PBEsol run on chalcopyrite MgSiP2 [I-42d], (110) surface, 16.2 Å film finished: theoretical band-gap energy = 1.13 eV; vs experiment: bulk MgSiP2 (chalcopyrite, I-42d): band gap = 2.03 eV
PBE run on rock-salt sodium fluoride, (001) slab, 4.5 Å slab finished: electron affinity χ = 1.10 eV
CHGNet 0.3.0 (machine-learned potential) run on CoF2 [P42/mnm], (100) surface, 11.5 Å film finished: surface energy σ = 0.39 J/m^2
PBE+D4 run on In2NAs [P3m1], (11-20) surface, 3.9 Å film finished: electron affinity χ = 3.68 eV
r2SCAN run on LiNiP2O7 [No. 5], neutral O-site vacancy (site 3 of 4), 33-atom cell, chemical potentials of the pure elements finished: formation energy = 1.01 eV
RPBE run on layered lithium cobalt dioxide, (11-20) slab, 8.4 Å slab finished: work function = 4.04 eV; vs experiment: LiCoO2 (R-3m): work function = 4.36 eV (p-type)
PBEsol run on wurtzite zinc monosulfide [No. 186], (11-20) slab, 7.6 Å slab finished: theoretical Eg^dir = 2.718 eV; vs experiment: bulk ZnS (2H, P63mc): band gap = 3.91 eV (2 K, gap at Gamma)
AM05 run on Cd6SSe5 [No. 146], Sb substitutional on Cd (site 3 of 4), 1 of 12 replaced (remark: doubtful: the moment doesn't fit the electron count, so bands are partly filled on this k-mesh) finished: total spin moment ms of the cell = 0.779 μ_B, largest on-site spin moment = 0.169 μ_B
PET-OMat-S (machine-learned potential) run on MoGeSi [No. 31] finished: compression modulus = 165 GPa
r2SCAN run on Hf2Sn6PS15 [No. 8], pair in the close arrangement finished: minimum distance between the two phosphorus atoms = 2.400 angstrom
TPSS run on HfSnWGeO8 [No. 44] finished: average DOS within approximately ±0.4 eV of the Fermi level = 0.260 states/eV per atom
LDA run on PtSeTe [No. 8], Br substitutional on Se (site 2 of 3), 1 of 9 replaced (remark: doubtful: it includes the strain energy of another functional's geometry) finished: ΔE_sub = 0.23 eV
rVV10 run on ordered Al0.5In0.5Se [No. 1] finished: average volume per atom = 27.0 Å³ per atom
LDA run on V2MnFe [P4/mmm], (110) surface, 4.0 Å film finished: net magnetic moment μ = 0.00 μB/atom
MACE-MPA-0 (machine-learned potential) run on ordered Sr0.25Ca0.75Mg2 [No. 156] finished: compression modulus = 29 GPa
BLYP run on Fe3MnPtNi [No. 99], (110) slab, 5.4 Å slab finished: theoretical band-gap energy = 0.00 eV
r2SCAN run on YRe2SiC [Cmcm] finished: formation energy from the elements = -0.56 eV/atom
LDA run on In2GaSb3 [I-4m2], (100) surface, 9.0 Å film finished: electron affinity χ = 4.08 eV
LDA run on ordered Mg0.5Zn0.5F2 [No. 65], (100) slab, 6.5 Å slab finished: electron affinity χ = 4.92 eV
PBEsol run on PdIn [No. 123], Hg substitutional on In, biaxial ε∥ = +1% on (001), 12.5% Hg finished: average DOS within approximately ±0.4 eV of the Fermi level = 0.383 states/eV per atom
PBEsol+D3(BJ) run on ordered BiSbSe1.5Te1.5 [No. 8], neutral Te self-interstitial, periodic cell with 30 atoms finished: theoretical energy gap between occupied and unoccupied states = 0.000 eV
PBE run on ordered Hf0.5Zr0.5N [No. 123], (110) slab, 4.5 Å slab (remark: doubtful: it includes the strain energy of another functional's geometry) finished: surface energy σ = 1.45 J/m^2
r2SCAN run on In2GaAsSb2 [No. 156], (11-20) slab, 6.6 Å slab finished: electron affinity χ = 4.43 eV
PBE run on alpha-aluminum(III) oxide [No. 167] finished: theoretical widest DOS gap near the Fermi level EF = 5.854 eV, theoretical energy gap between occupied and unoccupied states = 5.854 eV; vs experiment: band gap = 9.6 eV (XPS valence edge plus core-level electron energy loss onset)
PW91 run on PdSe2 [Pa-3], (100) surface, 9.5 Å film finished: theoretical band-gap energy = 0.00 eV; vs experiment: bulk PdSe2 (layered pentagonal, Pbca): band gap = 0.5 eV (optical transmission and reflection)
PBE run on delta-AuSn, (10-10) slab, 3.8 Å slab finished: work function = 4.19 eV
LDA run on TiWO5 [Pmn21] (remark: doubtful: it includes the strain energy of another functional's geometry) finished: formation energy from the elements = -2.75 eV/atom
PBE run on Nb3VC2N2 [No. 187], (11-20) slab, 7.3 Å slab finished: mean distance to the closest neighbouring atom = 2.038 angstrom, film thickness t from the outermost nuclear positions = 5.812 angstrom, min. internuclear distance = 1.986 angstrom
PBE+D4 run on magnesium monoxide (MgO) [No. 225], (001) slab, 17.0 Å slab finished: ionization energy = 5.18 eV; vs experiment: MgO (Fm-3m): ionisation energy = 6.7 eV (MIES)
WC run on Rh2As [Fm-3m], Sb substituting for As, 12.5% Sb finished: average DOS within approximately ±0.4 eV of the Fermi level = 0.423 states/eV per atom
PBEsol run on ordered SnPtSe1.5S2.5, 2D sheet (remark: doubtful) finished: ionization energy = 5.68 eV
LDA run on ZnSnSb2 [I-42d], (110) surface, 6.6 Å film finished: work function = 4.92 eV